Computed values

KN3 (space group C2/m) by r2SCAN -> volume 16.7 Å³ per atom [measured: KN3 (I4/mcm): volume 16.62 Å³/atom (diffraction)]
MgRa2 (space group I4/mmm, No. 139) by linear response in PBEsol -> electron-phonon coupling λ 0.34
SnBiSbO6 (space group P312, No. 149) by r2SCAN -> mean electron mass 0.46 electron masses
BaY2F8 (BYF) (space group C2/m, No. 12) by r2SCAN -> density 5.04 g/cm³, energy above competing phases -6 meV/atom, cohesive energy 6.01 eV/atom [measured: density 5 g/cm³]
ZnNdAsO (space group P4/nmm, No. 129) by r2SCAN -> ratio of the best axis's power factor to that of a mix of grains, with holes 1.47
Be2Co (space group Cmcm, No. 63), nonmagnetic calculation by r2SCAN -> density 5.14 g/cm³, cohesive energy 4.30 eV/atom, states at Fermi level 0.277 per eV per atom
OsSrH8 (space group Ccce, No. 68) by r2SCAN+rVV10 -> energy of formation -0.36 eV per atom
chalcopyrite CuBSe2 (space group I-42d) by r2SCAN -> energy of formation -0.19 eV per atom